Computed values

Task: estimate the HSE result for a (010) slab of Ga₂AlNAs₂ (space group Cm, No. 8) (7.5-Å-thick slab).
Answer: ionization energy 5.64 eV

Q: What does vdW-DF give for the (10-10) surface of Cd6Se5Te (space group P31m) (19.6 Å film)?
A: The ionization energy is 5.57 eV.

Task: estimate the DFT-LDA result for a sheet of NbSe2I2 (space group C2/m) (2 layers).
Answer: ionization energy 5.32 eV

Task: estimate the DFT-LDA result for a (010) slab of YGe₂NbO₆ (space group Amm2, No. 38) (12.4-Å-thick slab).
Answer: ionization energy 6.19 eV

Q: What does vdW-DF2 give for a (112̄0) slab of BaSrZn₂SiSn (space group P3m1, No. 156) (4.4-Å-thick slab)?
A: The ionization energy is 2.67 eV.

Task: estimate the r²SCAN+SOC result for a (001) slab of YAgS₂ (space group P4̄2₁m, No. 113) (12.2-Å-thick slab).
Answer: ionization energy 5.52 eV

Task: estimate the HSE result for a (100) slab of Pb₄Se₃Te (space group Imm2, No. 44) (15.5-Å-thick slab).
Answer: ionization energy 4.54 eV

Task: estimate the rev-vdW-DF2 result for the (001) surface of Pb2PdCl6 (space group P21/c) (12.1 Å film).
Answer: ionization energy 6.37 eV

Q: What does r²SCAN+D3(BJ)-ATM give for a (010) slab of imiterite (Ag₂HgS₂) (space group P2₁/c, No. 14) (11.8-Å-thick slab)?
A: The ionization energy is 5.53 eV.

Task: estimate the r²SCAN result for a (110) slab of β-NaBH₄ (space group P4₂/nmc, No. 137) (9.0-Å-thick slab).
Answer: ionization energy 7.34 eV

Task: estimate the HSE result for a neutral vacancy on the Te sublattice (site 1 of 2) in a sheet of CuAlTe₂ (supercell of 36 atoms).
Answer: ionization energy 5.22 eV

Task: estimate the DFT-LDA result for an ultrathin sheet of InGa₅Te₃Se₃ (space group Cm, No. 8) (layer count 1) (remark: doubtful).
Answer: ionization energy 5.32 eV

Task: estimate the HSEsol result for a (111) slab of Rb₂ReCl₆ (space group Fm3̄m, No. 225) (17.2-Å-thick slab) (remark: not the ground state).
Answer: ionization energy 6.51 eV

Task: estimate the BEEF-vdW result for the (11-20) surface of MgCd4Se2Te3 (space group R3m) (6.7 Å film).
Answer: ionization energy 5.70 eV

Task: estimate the HSEsol result for a (001) slab of trirutile NiTa₂O₆ (18.0-Å-thick slab).
Answer: ionization energy 8.24 eV

Task: estimate the r²SCAN result for a (100) slab of Fr₂MoOCl₅ (space group I4mm, No. 107) (10.9-Å-thick slab).
Answer: ionization energy 5.84 eV

Task: estimate the GGA-PBEsol result for an ultrathin sheet of SnSe (space group P2₁/m, No. 11) (layer count 1) (remark: doubtful: the cells may differ in a second way, such as a distortion that only some of them made, so their differences needn't come from the stated change).
Answer: ionization energy 4.32 eV
As measured, SnSe (orthorhombic (GeS-type, Pnma)) has an ionisation energy of 4.92 eV ((100) face, XPS secondary cut-off).

Task: estimate the r²SCAN result for a (010) slab of InGaBP₃ (space group Cm, No. 8) (3.7-Å-thick slab).
Answer: ionization energy 5.65 eV

Task: estimate the WC result for a (001) slab of Ba₄PbAt₄ (space group C2/m, No. 12) (10.6-Å-thick slab).
Answer: ionization energy 3.48 eV

Q: What does HSE06+D3 give for a sheet of YFBr2 (space group P63/mmc) (1 layer)?
A: The ionization energy is 8.35 eV.

Q: What does HSE give for a (112̄0) slab of Mg₂Cd₂S₃Te (space group R3m, No. 160) (6.3-Å-thick slab)?
A: The ionization energy is 6.18 eV.

Q: What does GGA-PBEsol give for the (010) surface of PbSO3 (space group P21/m) (8.0 Å film)?
A: The ionization energy is 6.00 eV.

Task: estimate the GGA-PBEsol result for a (112̄0) slab of Na₂Nb₂Se₃S (space group P3m1, No. 156) (8.7-Å-thick slab).
Answer: ionization energy 4.45 eV

Task: estimate the HISS result for an ultrathin sheet of BiTe₂ (space group C2/m, No. 12) (layer count 1).
Answer: ionization energy 5.51 eV